CaIn$_2$O$_4$ (Fd$\bar{3}$m) by strained cells' levels (r²SCAN, without spin-orbit coupling) => electron deformation potential 3.9 eV
NiO$_4$W (P2/c), (010) surface by r2SCAN => ionization potential 6.49 eV
Te$_4$Ti$_5$ (I4/m), spin polarization neglected by r²SCAN+rVV10 => incompressibility 75 GPa
Ga$_3$Sb$_3$Ti$_{10}$ (Fmm2) by r2SCAN => modulus of rigidity 74 GPa, E 187 GPa
Mo$_3$Si$_2$V$_3$ (R32) by r2SCAN => mass per unit volume 7.58 g/cc, ΔE vs. competing phases -23 meV atom⁻¹, cohesive energy 5.53 eV/atom, density of states at the Fermi energy 0.38 per eV per atom
ordered Ti$_2$Ga$_{2.5}$Al$_{0.5}$ (P4/m), (121) surface by r2SCAN => electron work function 4.37 eV
Ga$_4$Ni$_3$Rh (P4/mmm) by r2SCAN => mean atomic volume 12.3 Å^3/atom
ordered Hf$_{0.5}$Zr$_{0.5}$Fe$_2$ (F$\bar{4}$3m) by r2SCAN => modulus of rigidity 91 GPa, E 225 GPa
GePdSe (P2$_1$3) by r²SCAN+rVV10 => modulus of rigidity 58 GPa, E 149 GPa
defect chalcopyrite HgGa2Se4 (I-4) by r2SCAN => high-frequency dielectric constant ε$_∞$ (r2SCAN) 7.60
Ge2Sb2Se5 (P-3m1) by HSE06 with spin-orbit coupling => theoretical electronic band gap 0.39 eV
BaO$_9$Ti$_4$ (Pmmn) by r²SCANh => net spin moment 0.00 μB per atom
NiSr$_2$ (C2/m) by r²SCAN+rVV10, for the best-conducting or the mean polarisation => E$_{pl}$ of the lowest plasmon mode (best-conducting or average polarization) 5.76 eV
HNi$_{10}$Sr$_2$ (Cmmm) by PBEsol => average transport spin polarization P (phonon scattering only) 19 %, maximum spin polarization of the phonon-limited current over all directions 21 %, magnitude of the mean phonon-limited current spin polarization 19 %, intrinsic (phonon-limited) resistivity along the easy transport direction at 300 K 37.00 μΩ cm
SiS (Cmcm), (010) surface by r2SCAN => surface formation energy 0.03 J/m2
4H-CdTe by r2SCAN => mean atomic volume 35.2 Å^3/atom [experiment: CdTe (F-43m): volume 34.01 Å³/atom (diffraction)]